When Y$_{8}$GeP$_{3}$Se$_{4}$ (R$\bar{3}$m, No. 166) is calculated with HISS, the density of electronic states g(E) within roughly 0.4 eV on either side of the Fermi level is 0.254 states/eV per atom. When SrPdIn$_{4}$(100) (P2$_{1}$/m, No. 11) (film thickness 4.4 Å) is calculated with DFT (r2SCAN), the work function φ is 3.66 eV. We ran DFT (r2SCAN) on BaCa$_{2}$Mg (C2/m, No. 12) and found that its density of electronic states g(E) within roughly 0.4 eV on either side of the Fermi level is 1.053 states/eV per atom. We ran r²SCAN+rVV10 on neutral v$_{Rh}$ (site 2 of 3) in La$_{2}$MnRh$_{4}$Ge$_{3}$ (P$\bar{4}$m2, No. 115) (30 atoms per supercell, pure elements as reference) (remark: not the ground state; doubtful: it includes the strain energy of another functional's geometry) and found that its formation energy E$_{f}$ is 2.21 eV. When Se substituting for O (site 1 of 2) in La3LuO6 (R-3) (1 in 24) is calculated with DFT (r2SCAN), the computed largest E$_{g}$ near the Fermi energy is 3.731 eV and the computed gap between the highest occupied and lowest unoccupied levels is 3.731 eV. We ran hybrid DFT (HSE06) on neutral v$_{O}$ (site 6 of 6) in Sr$_{2}$H$_{3}$B$_{5}$O$_{11}$ (C2, No. 5) (supercell size: 42 atoms) and found that its average outward breathing displacement of the defect's nearest neighbours is -0.188 Å and its greatest distance moved by any host atom is 0.258 Å. We ran hybrid DFT (HSE06) on Ta$_{3}$WRu$_{2}$(001) (Imma, No. 74) (film thickness 13.4 Å) and found that its work function φ is 4.88 eV. We ran HSE03 on Co$_{Ru}$ in RuNi$_{3}$Al$_{4}$ (Cmmm, No. 65) (sublattice concentration 1/4) and found that its density of electronic states g(E) within roughly 0.4 eV on either side of the Fermi level is 0.332 states/eV per atom. We ran TASK on RbAlSbH (R3m) and found that its hole conductivity effective mass (directional harmonic mean) is 0.300 mₑ. We ran SOGGA11 on Sr4HfO6 (R-3c) and found that its computed largest E$_{g}$ near the Fermi energy is 4.493 eV and its computed gap between the highest occupied and lowest unoccupied levels is 4.493 eV. When RhNbO$_{4}$ (P2/c, No. 13) is calculated with DFT (PBEsol), the bulk modulus B$_{0}$ is 227 GPa. We ran DFT (PBEsol) on N$_{O}$ (site 1 of 3) in ScAg$_{3}$As$_{2}$O$_{8}$ (C2/m, No. 12) (sublattice concentration 1/16) (remark: doubtful: the moment doesn't fit the electron count, so bands are partly filled on this k-mesh) and found that its M$_{tot}$ per cell is 0.898 Bohr magnetons and its largest on-site spin moment is 0.227 Bohr magnetons. When ordered YAs$_{0.2}$Sb$_{0.8}$(001) (I4/mmm, No. 139) (film thickness 15.1 Å) is calculated with DFT (LDA), the density of electronic states g(E) within roughly 0.2 eV on either side of the Fermi level is 0.134 states/eV per atom. We ran DFT (PBEsol) on Nb$_{3}$MoAl$_{2}$C$_{2}$ (P3m1, No. 156) and found that its bulk modulus B$_{0}$ is 190 GPa. We ran hybrid DFT (HSE06) on Pb$_{Sn}$ (site 3 of 4) in NiAuSn$_{6}$ (C2/m, No. 12) (sublattice concentration 1/24) (remark: doubtful) and found that its density of electronic states g(E) within roughly 0.4 eV on either side of the Fermi level is 0.390 states/eV per atom. We ran hybrid DFT (HSE06) on ordered PbS$_{0.5}$Se$_{0.5}$(001) (P4/nmm, No. 129) (film thickness 12.3 Å) and found that its computed E$_{g}$ is 1.56 eV. Experiment gives bulk PbS0.5Se0.5 (alloy, Fm-3m) a band gap of 0.33 eV (300 K). When ScPt2Ge (Cmcm) is calculated with DFT (r2SCAN), the V/N is 16.6 A^3/atom. We ran WC on Zr$_{3}$PtPd$_{2}$Al$_{3}$(10$\bar{1}$0) (P$\bar{6}$2m, No. 189) (film thickness 11.9 Å) and found that its density of electronic states g(E) within roughly 0.2 eV on either side of the Fermi level is 0.733 states/eV per atom. We ran hybrid DFT (HSE06) on Pd4Ni2Si5Ge3 (Cm) and found that its computed E$_{g}$ is 0.00 eV. When neutral N$_{i}$ in Ti$_{8}$N$_{4}$O (P$\bar{4}$m2, No. 115) (supercell size: 26 atoms) is calculated with DFT (PBEsol), the density of electronic states g(E) within roughly 0.4 eV on either side of the Fermi level is 0.546 states/eV per atom. When Mo$_{2}$W$_{2}$Cr$_{9}$ (R3m, No. 160) is calculated with r²SCAN+rVV10, the density of electronic states g(E) within roughly 0.4 eV on either side of the Fermi level is 1.056 states/eV per atom and the mixing enthalpy with respect to R$\bar{3}$m W$_{4}$Cr$_{9}$ and R$\bar{3}$m Mo$_{4}$Cr$_{9}$ is 0.214 meV per atom. We ran DFT (LDA) on Br$_{S}$ (4-fold site) in Rh$_{3}$S$_{8}$ (R$\bar{3}$, No. 148) (sublattice concentration 1/24) and found that its density of electronic states g(E) within roughly 0.4 eV on either side of the Fermi level is 0.276 states/eV per atom. When the (11-20) surface of NaCrSe2 (R3m) (3.7 Å film) is calculated with r²SCAN+rVV10, the computed E$_{g}$ is 0.00 eV. We ran DFT (PBEsol) on the (010) surface of Ba6Mg2In (Fmmm) (14.9 Å film) and found that its surface energy is 0.28 J m-2. When FePt$_{3}$Cu$_{2}$(010) (Cmmm, No. 65) (film thickness 5.8 Å) is calculated with DFT (r2SCAN), the work function φ is 5.10 eV. We ran PBEsol+SOC on a (001) film of CmAs (about 12 Å thick, with Sn for the outermost Cm) and found that its density of electronic states g(E) within roughly 0.2 eV on either side of the Fermi level is 0.292 states/eV per atom, its largest on-site spin moment is 6.411 Bohr magnetons and its maximum on-site orbital magnetic moment (absolute value) is 0.083 Bohr magnetons. We ran DFT (PBEsol) on MnPbTeO$_{6}$ (P312, No. 149) (remark: not the ground state) and found that its formation energy is -1.39 eV atom⁻¹. When a neutral In vacancy (site 1 of 2) in YScIn2N4 (P2/m) (32-atom cell, from the pure elements) is calculated with hybrid DFT (HSE06) (remark: doubtful: it includes the strain energy of another functional's geometry), the formation energy E$_{f}$ is 6.55 eV. We ran N12 on the (110) surface of MgAgSn (I4/mmm) (4.5 Å film) and found that its density of electronic states g(E) within roughly 0.2 eV on either side of the Fermi level is 0.306 states/eV per atom. When the (11-20) surface of La2RhPtP2 (P-6m2) (8.3 Å film) is calculated with DFT (r2SCAN), the work function φ is 3.63 eV. When Mn$_{2}$FeNiGe$_{2}$ (Amm2, No. 38) is calculated with DFT (PBEsol), the V/N is 11.8 A^3/atom. We ran DFT (PBEsol) on Mn$_{2}$ZrGe$_{2}$(100) (I4/mmm, No. 139) (film thickness 5.6 Å) (remark: doubtful) and found that its density of electronic states g(E) within roughly 0.2 eV on either side of the Fermi level is 0.897 states/eV per atom.